r²SCAN gives B2 cobalt monosilicide a slope of ln(magnetic moment) vs. ln(volume) of 1.15 and a K of 222 GPa. Experiment gives CoSi (P213) a bulk modulus of 207 GPa.
r²SCAN gives NaAs (P212121) a computed smallest direct band-gap energy E<sub>g</sub>,dir of 0.93 eV.
r²SCAN+rVV10 predicts that Ca<sub>3</sub>Ga<sub>2</sub>Sb<sub>4</sub> (No. 15) has an atomic volume of 29.2 Å^3/atom.
r²SCAN gives TiNbWAl (No. 99) a computed band gap E<sub>g</sub> of 0.00 eV.
r²SCAN gives Nb<sub>2</sub>V<sub>3</sub>Al (No. 194) a mean Nb Bader volume of 17.5 Å3, a mean V Bader volume of 13.9 Å3 and a mean Al Bader volume of 14.3 Å3.
r²SCAN+U predicts that K<sub>2</sub>CeInCl<sub>8</sub> (No. 10) has a local magnetic moment on Ce of 0.99 Bohr magnetons.
r²SCAN predicts that NaPr<sub>2</sub>(SO<sub>4</sub>)<sub>2</sub>F<sub>3</sub> (No. 15) has a S quadrupolar coupling magnitude of 1.38 MHz and a highest pure quadrupole resonance frequency of sulfur of 0.774 MHz.
r²SCAN gives RbBe<sub>4</sub>P<sub>3</sub> (No. 123) a hole effective mass in the ab plane of 0.29 m_e and a hole mass parallel to the c-axis of 7.5 m_e.
r²SCAN+rVV10 predicts that Ag<sub>2</sub>MgSnSe<sub>4</sub> (No. 82) has a principal EFG component V<sub>zz</sub> at the Se site of 27.7 ×10²¹ V/m² and a η of the EFG at Se of 0.07.
r²SCAN predicts that CrV<sub>3</sub>Se<sub>6</sub> (No. 2) has a K<sub>0</sub> of 62 GPa.
r²SCAN+rVV10 shifted to the HSE06 gap gives K2NdYS4 (P2/m) a n(589 nm, E ⊥ ab) of 2.17, a refractive index along the b axis at 589 nm of 2.31 and an a-axis refractive index at 589 nm of 2.31.
r²SCAN predicts that NbWMn4 (P-3m1) has a shortest Mn–Mn distance of 2.39 Å, a W–Mn nearest-neighbor distance of 2.82 Å and a Nb–Mn nearest-neighbor distance of 2.85 Å.